Computed values

AgCuPt2Mn4 (C222) | r2SCAN | density of states within about 0.2 eV of the Fermi level 0.378 states/eV per atom | largest spin moment on one atom 4.116 μB
rorisite (CaFCl) (P4/nmm), (001)-plane biaxial strain: -1.2% | r2SCAN | volume 17.1 Å³ per atom [lab value: unstrained CaFCl (P4/nmm): volume 17.23 Å³/atom (diffraction)]
Al2Fe8Si (C2/m), FM state | r2SCAN | net moment 1.60 μB per atom
Sn2GaEu3Sb (Cmce) | PBE+U | volume 34.0 Å³ per atom
YMg5 (P4/mmm) | rSCAN (remark: doubtful: it includes the strain energy of another functional's geometry) | energy of formation -0.05 eV per atom
LaSb2O4Cl (P4/mmm) | N12 | energy of formation -2.00 eV per atom
AlVO3 (P6_3/mmc), collinear uudd ordering | HSE06 | net moment 0.00 μB per atom
wurtzite ZnSe (P6_3mc), [1-100] axis strained uniaxially by -1.5% | r2SCAN | hole mass (harmonic mean over directions) 0.352 m_e | energy relative to the unstrained cell 1.288 meV/atom | uniaxial stress, positive in tension -1.203 GPa [lab value: unstrained ZnSe (F-43m): hole mass 0.6 m_e (density-of-states)]